Simulation summary

| formula | space group | system | measured | theory | remark | result |
|---|---|---|---|---|---|---|
| ZrSe2 | R-3m | at 2 GPa | - | CHGNet 0.3.0+D3(BJ) (machine-learned potential) | - | atomic volume 23.6 Å³/atom |
| lanthanum niobate (LaNbO₄) | P2₁/c | - | LaNbO4 (C2/c): volume 13.95 Å³/atom (diffraction) | MACE-MPA-0+D3(BJ) (machine-learned potential) | - | atomic volume 14.2 Å³/atom |
| Cr3 Ti1 | Immm | - | - | DFT-PBEsol | - | mean density of states in a window of roughly ±0.2 eV centred on E_F 0.843 states/eV per atom; average Fermi velocity 3.505 10⁵ m/s |
| Li1 Mo1 Na1 Se4 | I4̄ | - | - | DFT-PBEsol | - | harmonic mean of the directional hole effective masses 1.501 m_e |
| Co4 Pt1 | I4/m | - | - | PBEsol+DMFT | - | largest lasting magnetic moment of any d shell in the paramagnetic regime 0.987 μB; max. d-shell μ_inst 1.699 μB; quasiparticle mass enhancement factor m*/m_b 2.608 |
| Li2CdZnAs2 | R3m | - | - | M06-SX | - | calculated minimum direct band gap 1.068 eV |
| VSb2 | I4/mcm | -3% biaxial strain in the (110) plane | unstrained VSb2 (C16, I4/mcm): a = 6.554, c = 5.638 Å | DFT (r2SCAN) | - | unit-cell parameter a 6.525 Å; c-axis lattice parameter 5.409 Å; crystallographic density D_x 8.502 g cm⁻³; avg. NN distance r_NN 2.773 Å; smallest first-neighbour distance of vanadium 2.705 Å; largest V–ligand distance in the first coordination shell 2.845 Å |
| Al1 H1 P1 Rb1 | P6₃mc | - | - | M05-2X | - | calculated minimum direct band gap 5.433 eV |
| Ni1 V2 | Fmmm | - | - | DFT-PBEsol | - | lowest zone-center optical phonon frequency (negative if imaginary) 141.8 cm⁻¹ |
| stibnite (antimony trisulfide) | - | - | volume 24.37 Å³/atom (diffraction) | PET-OMat-S+D3(BJ) (machine-learned potential) | - | atomic volume 23.4 Å³/atom |
| Ag2 Au1 In1 | I4/mmm | - | - | hybrid DFT (HSE06) | without LO-TO splitting | highest-frequency Γ mode without LO–TO splitting 143 cm⁻¹ |
| barium disilicide (BaSi₂) | P6/mmm | - | - | BEEF-vdW | - | lowest zone-center optical phonon frequency (negative if imaginary) -84.44 cm⁻¹ |